Relaxed structures from a DFT study of Rh on In's site in ZnInGaO4 (R3m); ordered model, neutral

They can include metastable forms, forms that only their symmetry keeps from distorting, and reference structures, such as a clean host or a free molecule. Many lattices were held, and may come from another functional.

A supercell with the defect (9 Ga, 8 In, 36 O, 1 Rh and 9 Zn atoms), relaxed in r2SCAN:
63
Lattice="-4.9757 -8.6182 0 -9.9514 0 0 3.3171 -3.8303 -8.603" pbc="T T T"
O -1.672 -10.51 -8.065
O -0.007 -7.656 -8.053
O -4.962 -4.811 -8.065
O -1.659 -4.796 -8.054
O 1.647 -4.794 -8.056
O -8.297 -10.535 -8.047
O -4.957 -10.527 -8.049
O -3.324 -7.664 -8.023
O -6.62 -7.647 -8.049
O -6.632 -3.831 -6.189
Ga -11.613 -10.551 -6.075
Ga -8.297 -10.537 -6.073
Ga -4.969 -10.534 -6.073
O -9.965 -9.581 -6.075
O -6.634 -9.577 -6.106
Ga -9.956 -7.659 -6.078
Ga -6.63 -7.656 -6.073
Ga -3.317 -7.662 -6.063
O -8.295 -6.696 -6.074
O -1.66 -6.706 -6.087
Ga -8.277 -4.78 -6.074
Ga -4.991 -4.784 -6.075
Ga -1.659 -4.795 -6.079
O -3.327 -3.841 -6.075
O 0.006 -3.838 -6.074
O -3.306 -9.583 -6.049
O -4.975 -6.693 -6.049
O -9.951 -7.661 -4.121
O -6.638 -7.669 -4.115
O -3.317 -7.661 -4.112
O -1.658 -4.789 -4.121
O -8.203 -4.736 -4.099
O -5.066 -4.731 -4.098
O -6.63 -2.023 -4.099
O -3.312 -1.913 -4.119
O -0.009 -1.915 -4.116
In -13.258 -9.597 -3.058
In -9.962 -9.595 -3.06
In -8.285 -6.686 -3.058
In -4.987 -6.685 -3.058
In -9.932 -3.833 -3.058
Rh -6.634 -3.831 -3.06
In -3.338 -3.831 -3.059
In -6.633 -9.575 -3.032
In -11.609 -6.704 -3.044
O -11.607 -8.625 -1.996
O -8.301 -8.615 -1.989
O -4.968 -8.615 -1.983
O -9.946 -5.743 -1.986
O -6.638 -5.651 -2.03
O -3.32 -5.741 -1.996
O -8.212 -2.926 -2.031
O -5.057 -2.922 -2.026
O -1.659 -2.882 -1.989
Zn -6.632 -5.717 -0.054
Zn -8.267 -2.884 -0.055
Zn -14.924 -8.616 -0.001
Zn -11.61 -8.623 -0.021
Zn -8.293 -8.616 -0.016
Zn -9.945 -5.741 -0.005
Zn -3.322 -5.742 -0.021
Zn -4.999 -2.886 -0.041
Zn -1.657 -2.872 -0.015

A supercell with the defect (25 Ga, 24 In, 100 O, 1 Rh and 25 Zn atoms), relaxed in r2SCAN:
175
Lattice="-8.2929 -4.7879 8.603 0 9.5758 8.603 -8.2929 4.7879 -8.603" pbc="T T T"
O -8.293 4.788 -6.181
Ga -9.934 3.841 -6.07
Ga -6.652 3.841 -6.07
Ga -8.293 6.683 -6.07
O -9.857 3.885 -4.097
O -6.728 3.885 -4.097
O -8.293 6.594 -4.097
In -9.937 1.941 -3.055
In -6.648 1.941 -3.055
In -11.581 4.787 -3.056
Rh -8.293 4.788 -3.057
In -5.005 4.787 -3.056
In -9.936 7.635 -3.056
In -6.65 7.635 -3.056
In -13.264 1.917 -3.049
In -3.321 1.917 -3.049
In -8.293 10.528 -3.049
O -11.605 2.876 -1.989
O -4.981 2.876 -1.989
O -8.293 2.974 -2.026
O -9.864 5.695 -2.026
O -6.722 5.695 -2.026
O -8.293 8.612 -1.99
Zn -9.95 0.007 -0.01
Zn -6.635 0.007 -0.01
Zn 0 0 0
Zn -11.607 2.875 -0.013
Zn -8.293 2.903 -0.047
Zn -4.979 2.875 -0.013
Zn -13.262 5.743 -0.01
Zn -9.925 5.731 -0.047
Zn -6.66 5.731 -0.047
Zn -3.324 5.743 -0.009
Zn -11.604 8.614 -0.01
Zn -8.293 8.615 -0.013
Zn -4.981 8.614 -0.01
O -9.937 1.927 0.546
O -6.648 1.927 0.546
O -11.593 4.794 0.546
O -4.993 4.794 0.546
O -9.948 7.642 0.546
O -6.638 7.642 0.546
O -13.269 1.915 0.562
O -3.316 1.915 0.562
O -8.293 4.788 0.577
O -8.293 10.534 0.562
Ga -11.614 -0.956 2.529
Ga -8.293 -0.954 2.528
Ga -4.971 -0.956 2.528
O -13.282 -0.006 2.535
O -9.954 0.004 2.51
O -6.631 0.004 2.51
O -3.304 -0.006 2.535
Ga -13.272 1.913 2.533
Ga -9.948 1.919 2.525
Ga -6.637 1.919 2.525
Ga -3.314 1.913 2.533
O -14.939 2.864 2.535
O -11.61 2.873 2.504
O -8.293 2.873 2.53
O -4.975 2.873 2.504
O -1.646 2.864 2.535
Ga -14.928 4.783 2.529
Ga -11.605 4.789 2.525
Ga -8.293 4.788 2.539
Ga -4.98 4.789 2.525
Ga -1.658 4.783 2.529
O -13.266 5.741 2.51
O -9.951 5.745 2.53
O -6.635 5.745 2.53
O -3.319 5.741 2.51
Ga -13.266 7.659 2.528
Ga -9.949 7.656 2.525
Ga -6.636 7.656 2.525
Ga -3.32 7.659 2.528
O -11.605 8.619 2.51
O -8.293 8.619 2.504
O -4.981 8.619 2.51
Ga -11.606 10.536 2.529
Ga -8.293 10.538 2.533
Ga -4.979 10.536 2.529
O -9.95 11.506 2.535
O -6.636 11.506 2.535
O -11.622 -0.956 4.482
O -8.293 -0.954 4.482
O -4.963 -0.956 4.482
O -13.266 1.916 4.485
O -9.957 1.914 4.485
O -6.629 1.914 4.485
O -3.319 1.916 4.484
O -14.932 4.776 4.482
O -11.613 4.784 4.485
O -8.293 4.788 4.493
O -4.972 4.784 4.485
O -1.654 4.776 4.482
O -13.266 7.659 4.482
O -9.95 7.666 4.485
O -6.636 7.666 4.485
O -3.32 7.659 4.482
O -11.602 10.543 4.482
O -8.293 10.531 4.485
O -4.983 10.543 4.482
In -8.293 -2.872 5.556
In -9.96 0.001 5.556
In -6.626 0.001 5.556
In -11.614 2.871 5.563
In -8.293 2.87 5.558
In -4.972 2.871 5.563
In -13.271 5.738 5.556
In -9.954 5.747 5.558
In -6.632 5.747 5.558
In -3.314 5.738 5.556
In -14.926 8.618 5.556
In -11.605 8.624 5.556
In -8.293 8.622 5.563
In -4.981 8.624 5.556
In -1.659 8.618 5.556
O -9.955 -1.914 6.615
O -6.63 -1.914 6.615
O -11.631 0.952 6.62
O -8.293 0.953 6.621
O -4.955 0.952 6.62
O -13.284 3.815 6.62
O -9.954 3.829 6.622
O -6.632 3.829 6.622
O -3.302 3.815 6.62
O -14.928 6.699 6.615
O -11.614 6.705 6.621
O -8.293 6.706 6.622
O -4.972 6.705 6.621
O -1.658 6.699 6.615
O -13.265 9.578 6.615
O -9.946 9.597 6.62
O -6.64 9.597 6.62
O -3.32 9.578 6.615
Zn -9.95 -1.917 8.587
Zn -6.635 -1.917 8.587
Zn -8.293 0.953 8.596
Zn -9.952 3.83 8.595
Zn -6.633 3.83 8.595
Zn -14.928 6.705 8.587
Zn -11.614 6.706 8.596
Zn -8.293 6.704 8.595
Zn -4.971 6.706 8.596
Zn -1.657 6.705 8.587
Zn -13.27 9.576 8.587
Zn -3.315 9.576 8.587
O -8.293 -2.86 9.152
O -9.956 -0.005 9.161
O -6.629 -0.005 9.161
O -11.612 2.871 9.16
O -8.293 2.87 9.159
O -4.973 2.871 9.16
O -13.276 5.744 9.161
O -9.954 5.747 9.159
O -6.632 5.747 9.159
O -3.31 5.744 9.161
O -14.916 8.612 9.152
O -11.612 8.625 9.161
O -8.293 8.621 9.16
O -4.974 8.625 9.161
O -1.67 8.612 9.152
O -8.293 0.956 11.112
Ga -8.293 2.872 11.13
O -9.953 3.83 11.114
O -6.633 3.83 11.114
Ga -9.952 5.746 11.13
Ga -6.633 5.746 11.13
O -11.612 6.704 11.112
O -8.293 6.705 11.114
O -4.974 6.704 11.112
O -8.293 2.871 13.084
O -9.953 5.746 13.084
O -6.633 5.746 13.084
O -8.293 4.788 15.224

A supercell with the defect (9 Ga, 8 In, 36 O, 1 Rh and 9 Zn atoms), relaxed in HSE06:
63
Lattice="-4.9688 -8.6062 0 -9.9376 0 0 3.3125 -3.825 -8.6122" pbc="T T T"
O -1.669 -10.496 -8.065
O -0.007 -7.645 -8.053
O -4.956 -4.802 -8.065
O -1.656 -4.789 -8.053
O 1.645 -4.786 -8.055
O -8.285 -10.52 -8.046
O -4.952 -10.512 -8.049
O -3.319 -7.652 -8.021
O -6.612 -7.637 -8.049
O -6.623 -3.825 -6.186
Ga -11.598 -10.537 -6.075
Ga -8.285 -10.521 -6.074
Ga -4.962 -10.519 -6.074
O -9.952 -9.568 -6.073
O -6.624 -9.563 -6.099
Ga -3.313 -7.651 -6.065
Ga -9.943 -7.648 -6.08
Ga -6.622 -7.644 -6.074
O -8.283 -6.685 -6.072
O -1.658 -6.695 -6.083
Ga -8.265 -4.772 -6.073
Ga -4.986 -4.776 -6.075
Ga -1.657 -4.787 -6.08
O -3.323 -3.835 -6.073
O 0.007 -3.832 -6.072
O -3.301 -9.57 -6.049
O -4.969 -6.681 -6.048
O -9.936 -7.65 -4.122
O -6.628 -7.656 -4.115
O -3.313 -7.651 -4.113
O -1.656 -4.78 -4.122
O -8.186 -4.726 -4.098
O -5.063 -4.721 -4.097
O -6.621 -2.025 -4.097
O -3.309 -1.91 -4.119
O -0.006 -1.912 -4.115
In -13.238 -9.584 -3.065
In -9.949 -9.583 -3.067
In -11.592 -6.694 -3.055
In -8.272 -6.674 -3.065
In -4.981 -6.673 -3.065
In -9.916 -3.827 -3.066
Rh -6.624 -3.825 -3.066
In -3.335 -3.825 -3.067
In -6.623 -9.561 -3.04
O -11.59 -8.612 -2.01
O -8.288 -8.602 -2.002
O -4.961 -8.602 -1.997
O -9.931 -5.734 -2.002
O -3.315 -5.732 -2.01
O -6.628 -5.635 -2.044
O -8.195 -2.923 -2.045
O -5.055 -2.92 -2.04
O -1.656 -2.877 -2.002
Zn -6.623 -5.709 -0.058
Zn -8.256 -2.879 -0.058
Zn -11.594 -8.611 -0.025
Zn -8.281 -8.604 -0.02
Zn -4.966 -8.603 -0.006
Zn -9.932 -5.733 -0.011
Zn -3.318 -5.734 -0.025
Zn -4.993 -2.882 -0.047
Zn -1.655 -2.867 -0.02

A supercell with the defect (9 Ga, 8 In, 36 O, 1 Rh and 9 Zn atoms), relaxed in PBEsol:
63
Lattice="-4.9748 -8.6167 0 -9.9497 0 0 3.3166 -3.8296 -8.5971" pbc="T T T"
Zn -11.604 -12.443 -8.596
O -1.674 -10.505 -8.062
O -0.008 -7.653 -8.051
O -4.96 -4.812 -8.062
O -1.658 -4.796 -8.051
O 1.645 -4.793 -8.051
O -8.297 -10.533 -8.041
O -4.952 -10.524 -8.045
O -3.325 -7.662 -8.017
O -6.616 -7.641 -8.045
O -6.63 -3.83 -6.197
Ga -11.612 -10.55 -6.068
Ga -8.295 -10.534 -6.067
Ga -4.966 -10.531 -6.067
O -9.965 -9.579 -6.066
O -6.631 -9.574 -6.108
Ga -9.955 -7.657 -6.074
Ga -6.628 -7.653 -6.067
Ga -3.316 -7.66 -6.057
O -8.293 -6.692 -6.065
O -1.66 -6.704 -6.084
Ga -8.274 -4.777 -6.065
Ga -4.991 -4.782 -6.068
Ga -1.658 -4.794 -6.074
O -3.328 -3.842 -6.066
O 0.008 -3.838 -6.065
O -3.303 -9.581 -6.035
O -4.973 -6.688 -6.034
O -9.95 -7.658 -4.116
O -6.637 -7.67 -4.109
O -3.314 -7.658 -4.105
O -1.657 -4.789 -4.115
O -8.183 -4.724 -4.086
O -5.082 -4.719 -4.085
O -6.628 -2.043 -4.086
O -3.308 -1.91 -4.114
O -0.011 -1.913 -4.109
In -13.255 -9.595 -3.056
In -9.961 -9.594 -3.058
In -8.284 -6.683 -3.054
In -4.987 -6.682 -3.056
In -9.93 -3.833 -3.054
Rh -6.632 -3.829 -3.058
In -3.338 -3.83 -3.057
In -6.631 -9.573 -3.023
In -11.607 -6.702 -3.037
O -11.605 -8.623 -1.993
O -8.3 -8.612 -1.985
O -4.967 -8.612 -1.979
O -9.945 -5.742 -1.98
O -3.319 -5.74 -1.993
O -6.637 -5.629 -2.037
O -8.193 -2.935 -2.038
O -5.074 -2.931 -2.033
O -1.659 -2.883 -1.985
Zn -6.63 -5.713 -0.061
Zn -8.263 -2.883 -0.062
Zn -11.609 -8.621 -0.021
Zn -8.291 -8.614 -0.014
Zn -9.942 -5.739 -0.001
Zn -3.323 -5.741 -0.02
Zn -5.001 -2.886 -0.047
Zn -1.657 -2.87 -0.014
